{"compound": "Ca2TeSeO6", "space_group": "Pm, #6", "method": "PBEsol", "formation energy [eV atom⁻¹]": -1.95}
{"compound": "La4Mn3FeSi4", "space_group": "Pmm2, #25", "system": "+3% biaxial strain in (001), no Poisson relaxation", "method": "LAK", "net spin moment [μB per atom]": 0.92}
{"compound": "Ru5Ir", "space_group": "P-6m2, #187", "method": "PBEsol", "a [Å]": 2.697, "unit cell dimension c [Å]": 12.80, "calculated density [g/cm3]": 14.36, "average nearest-neighbour interatomic distance [Å]": 2.627}
{"compound": "rocksalt HfN", "space_group": "Fm-3m, #225", "expt.": "C44 = 150 GPa (295 K, neutron scattering), Poisson's ratio = 0.25 (cubic), Debye temperature = 421 K (calorimetric)", "method": "AM05", "elastic stiffness coefficient c44 [GPa]": 122.3, "Poisson's ratio (Voigt–Reuss–Hill average)": 0.257, "longitudinal sound speed in the polycrystalline material [km s⁻¹]": 6.052, "v_t (polycrystal) [km s⁻¹]": 3.463, "elastic Debye temperature θ_D [K]": 509.8}
{"compound": "AuAl", "space_group": "R-3m, #166", "method": "PBEsol", "elastic stiffness coefficient c13 [GPa]": 120.9, "elastic stiffness coefficient c33 [GPa]": 242.9, "elastic stiffness coefficient c44 [GPa]": 53.94, "Poisson's ratio (Voigt–Reuss–Hill average)": 0.413}
{"compound": "In3Ga4As7", "space_group": "R3m, #160", "method": "PET-MAD-S 1.6 (machine-learned potential)", "remark": "without LO-TO splitting", "ω_max(Γ) [cm^-1]": 267}
{"compound": "alpha-cristobalite SiO2", "space_group": "P41212", "method": "non-SCC DFTB (tight binding)", "relative energy vs. the P1 polymorph [meV/atom]": -24.94}
{"compound": "In3GaAs3Bi", "space_group": "Amm2, #38", "method": "PBEsol", "bulk modulus K [GPa]": 49}